Simulation summary

[LDA] K2HgGeSe4 in I-42m, (100) surface, 15.9 Å film: calculated band gap = 1.5 eV
[MGGAC] CoMnO4 in C2/m, sheet, 3-layer-thick film: ionisation energy = 8.9 eV
[PBEsol] FeMn2O9Sr3 in P3m1, neutral Sr vacancy defect (Vac_Sr) (site 2 of 3), 45 atoms per supercell, pure elements as reference: energy of formation = 7.7 eV
[BEEF-vdW] IrMo3 in Pm-3n: average DOS within approximately ±0.4 eV of the Fermi level = 1.147 states/eV per atom
[r²SCAN] Ba3Sr4 in I4/mmm: average DOS within approximately ±0.2 eV of the Fermi level = 1.372 states/eV per atom
[vdW-DF2] (010) Hf2NTi surface in Immm, 6.1 Å thick layer: electron work function = 3.0 eV
[PBEsol] Al8Co2IrNi4Ru in Fmm2 (remark: doubtful: the average over energy may be far from the value at the Fermi level itself, and can even change the other way): average DOS within approximately ±0.4 eV of the Fermi level = 0.474 states/eV per atom
[PET-OMat-S (machine-learned potential)] ordered CdSe0.4Te0.6 in Imm2, neutral Te vacancy defect (Vac_Te) (site 2 of 2), 30 atoms per supercell, pure elements as reference: energy of formation = 2.3 eV
[r²SCAN] Mn2Ni7Y3 in C2/m: average DOS within approximately ±0.4 eV of the Fermi level = 0.670 states/eV per atom, spin polarization near the Fermi level = -28.27 %, largest single-site spin moment (m_max) = 3.591 Bohr magnetons
[r²SCAN] ordered LaTe0.75S0.25 in R-3m, neutral S vacancy defect (Vac_S), supercell of 32 atoms: average DOS within approximately ±0.4 eV of the Fermi level = 0.658 states/eV per atom
[SG4] AgCu3In in P-1, neutral In vacancy defect (Vac_In), supercell of 30 atoms: average DOS within approximately ±0.4 eV of the Fermi level = 0.326 states/eV per atom
[HSE06] (100) CuF6NiSr surface in C2, 10.8 Å thick layer: calculated band gap = 4.2 eV
[r²SCAN] Rh4Si3Sr in P4/mmm, neutral Si on the Rh site (Si_Rh), supercell of 32 atoms: average DOS within approximately ±0.4 eV of the Fermi level = 0.354 states/eV per atom
[HSE06] Fe8MgTa3 in Cm, neutral Fe vacancy defect (Vac_Fe) (site 2 of 4), supercell of 36 atoms: M_tot per cell = 48.66 Bohr magnetons, largest single-site spin moment (m_max) = 2.912 Bohr magnetons
[LDA] (001) rock-salt NNp surface, 4.8 Å thick layer (remark: doubtful: differences from other cells or methods may come from unequal k-meshes, smearings or other settings): largest single-site spin moment (m_max) = 2.746 Bohr magnetons
[MACE-MPA-0 (machine-learned potential)] CoGeLaPbSi in Imm2: average volume per atom = 21 A^3/atom
[HSE06] CdSn3Te4 in P4/mmm, (110) surface, 6.2 Å film (remark: doubtful): calculated lowest direct band-gap energy E_dir = 0.712 eV; vs lab value: CdSn3Te4 (rock salt, Fm-3m): optical gap 0.8 eV (film, 298 K, direct, approximate, optical transmission)
[HSE06] Ge3S2SnTe2 in Pm, N on the S site (N_S) (5-fold site), 1 out of 8: energy of substitution = 1.9 eV
[HSE06] Ge3PdPt7Si5 in Pm, neutral Pt vacancy defect (Vac_Pt) (next to 4 Ge, 4 Pt and 2 Si), 32 atoms per supercell, pure elements as reference (remark: doubtful: it includes the strain energy of another functional's geometry): energy of formation = 1.5 eV
[rev-vdW-DF2] ZnHg2Se3 in P1: formation energy per atom = -0.3 eV atom⁻¹
[sX-LDA] (100) Be2HgS6Zn3 surface in C2, 5.6 Å thick layer: ionisation energy = 6.8 eV
[HSE06] BaSi2 in Pnma (remark: doubtful: it includes the strain energy of another functional's geometry): formation energy per atom = -0.4 eV atom⁻¹; vs lab value: formation enthalpy -140 kJ/mol (powder, Knudsen effusion vapour pressures)
[r²SCAN] InGeBr3 in R-3, (10-10) surface, 8.4 Å film: ionisation energy = 5.7 eV
[r2SCAN+rVV10] In7GaSe8 in R3m, sheet, 1 layer: formation energy per atom = -0.6 eV atom⁻¹
[r2SCAN+D3(BJ)] Hf3Se9TeTi2 in P3m1, neutral H interstitial defect (H_i), supercell of 45 atoms: maximum host-atom displacement = 0.143 angstrom
[PBEsol] Al2Nb2C3 in C2/m: average DOS within approximately ±0.4 eV of the Fermi level = 0.372 states/eV per atom, G_VRH = 90.01 GPa, Hill Young's modulus EH = 233.5 GPa, max. Γ phonon freq. (computed cell) = 698.4 1/cm, Poisson's ratio νH in the Hill approximation = 0.297, polycrystalline P-wave velocity = 7.418 km s⁻¹
[r²SCAN] Lu4S4Te3 in C2/m: average volume per atom = 26 A^3/atom
[r2SCAN+rVV10] LiNbO3-type MgO3Ti, Fe on the Mg site (Fe_Mg), 1 out of 8: energy of substitution = 3.6 eV
[HISS] As2B4PSb in Pmm2: calculated widest band gap in the vicinity of the Fermi level = 1.542 eV, calculated gap between the highest occupied and lowest unoccupied levels = 1.542 eV
[PBEsol] ordered FrCl0.25Br0.75 in Pm-3m, neutral interstitial Br (Br_i), supercell of 32 atoms: M_tot per cell = 1 Bohr magnetons, largest single-site spin moment (m_max) = 0.427 Bohr magnetons
[PBEsol] ZrPd2Sb in P63/mmc: formation energy per atom = -0.7 eV atom⁻¹
[r²SCAN] GaInN3Sc in P-3m1, O on the N site (O_N) (next to 3 Ga and 3 In), 1 out of 24: a = 3.172 angstrom, unit-cell edge length c = 15.39 angstrom, ⟨dNN⟩ (dopant site, 6-fold coordination) = 2.298 angstrom, relative change in volume per atom = 0.426 %